{"compound": "ordered Cs0.5Rb1.5PBr5", "space_group": "No. 25", "method": "DFT-LDA", "computed E_g (direct) [eV]": 2.360}
{"compound": "tetragonal CHN", "space_group": "No. 107", "method": "Hartree-Fock", "computed E_g (direct) [eV]": 16.33}
{"compound": "C2Cl4N3P", "space_group": "Cmcm", "method": "optB88-vdW", "computed E_g (direct) [eV]": 3.634}
{"compound": "ordered Bi2S0.5Se0.5Te2", "space_group": "No. 160", "method": "r2SCAN+rVV10", "computed E_g (direct) [eV]": 0.318}
{"compound": "ordered Sn0.125Ge0.125Si0.75", "space_group": "No. 82", "system": "ε_biax = +2.4% in the (100) plane", "method": "DFT-LDA", "remark": "doubtful: the gap is so narrow that the bands may be crossed or inverted", "computed E_g (direct) [eV]": 0.407}
{"compound": "C10H8N6", "space_group": "P21", "system": "at 1 GPa", "method": "rVV10", "computed E_g (direct) [eV]": 3.592}
{"compound": "HfGeN2O", "space_group": "Cc", "system": "-1% biaxial strain in the (001) plane", "method": "DFT-LDA", "computed E_g (direct) [eV]": 3.374}
{"compound": "BaSr2CdTe4", "space_group": "P2/m", "method": "optB88-vdW", "computed E_g (direct) [eV]": 0.624}
{"compound": "CaSn3Zn2O6", "space_group": "Cmm2", "method": "HSE06+D3(BJ)", "computed E_g (direct) [eV]": 1.441}
{"compound": "ordered W0.5Mo0.5Se0.5Te1.5", "space_group": "No. 156", "method": "HSE06 hybrid DFT", "computed E_g (direct) [eV]": 0.736}
{"compound": "calcite-type InBO3", "space_group": "R-3c", "method": "r2SCAN meta-GGA", "computed E_g (direct) [eV]": 4.023}
{"compound": "ordered In0.5Ga0.375Al0.125As", "space_group": "No. 115", "method": "DFT (PBEsol)", "remark": "doubtful: the gap is so narrow that the bands may be crossed or inverted", "computed E_g (direct) [eV]": 0.045}
{"compound": "KInS2", "space_group": "No. 33", "method": "HSE06 hybrid DFT", "computed E_g (direct) [eV]": 3.141, "optical transition energy (median) [eV]": 6.945}
{"compound": "Se", "space_group": "No. 20", "system": "+1% strain applied along the [100] axis", "method": "CAM-B3LYP", "computed E_g (direct) [eV]": 4.812, "expt.": "unstrained Se (P3221): smallest direct gap 1.95 eV (at an unstated temperature)"}
{"compound": "ilmenite-type ZnSnO3", "method": "PBEsol+D3", "computed E_g (direct) [eV]": 1.622, "expt.": "band gap 3.7 eV (powder, optical absorption)"}
{"compound": "C2H12F6N6Ti", "space_group": "C2/m", "system": "-1.2% biaxial strain in the (001) plane", "method": "r2SCAN-L", "computed E_g (direct) [eV]": 2.919}
{"compound": "NaAgI6", "space_group": "P-1", "method": "HSE06 hybrid DFT", "computed E_g (direct) [eV]": 0.877}
{"compound": "nitronium nitrate (N2O5)", "space_group": "P63/mmc", "system": "at 0.5 GPa", "method": "rev-vdW-DF2", "computed E_g (direct) [eV]": 1.106}
{"compound": "Pt3NiS8", "space_group": "R-3m", "system": "+2.4% biaxial strain in the (10-10) plane", "method": "HSE06+D3", "computed E_g (direct) [eV]": 1.153, "total energy per atom referenced to zero strain [meV/atom]": 6.715, "mean in-plane stress σ_∥ (positive = tensile) [GPa]": 2.362}
{"compound": "Be3HgTe4", "space_group": "No. 215", "method": "HLE17", "computed E_g (direct) [eV]": 1.607}
{"compound": "CdZnGeSe4", "space_group": "I-4", "system": "-3% biaxial strain in the (001) plane", "method": "r2SCAN0", "computed E_g (direct) [eV]": 2.752}
{"compound": "RbAlP", "space_group": "No. 12", "system": "-1.6% strain applied along the [010] axis", "method": "HSE06 hybrid DFT", "computed E_g (direct) [eV]": 1.809, "hole effective mass (harmonic mean over directions) [m_0]": 0.490, "total energy per atom referenced to zero strain [meV/atom]": 1.530, "longitudinal stress in uniaxial tension (+) or compression (−) [GPa]": -1.183}
{"compound": "TiSnO4", "space_group": "No. 119", "method": "LAK", "computed E_g (direct) [eV]": 3.263}
{"compound": "C6H6AlIO2", "space_group": "No. 2", "method": "HSE03", "computed E_g (direct) [eV]": 3.949}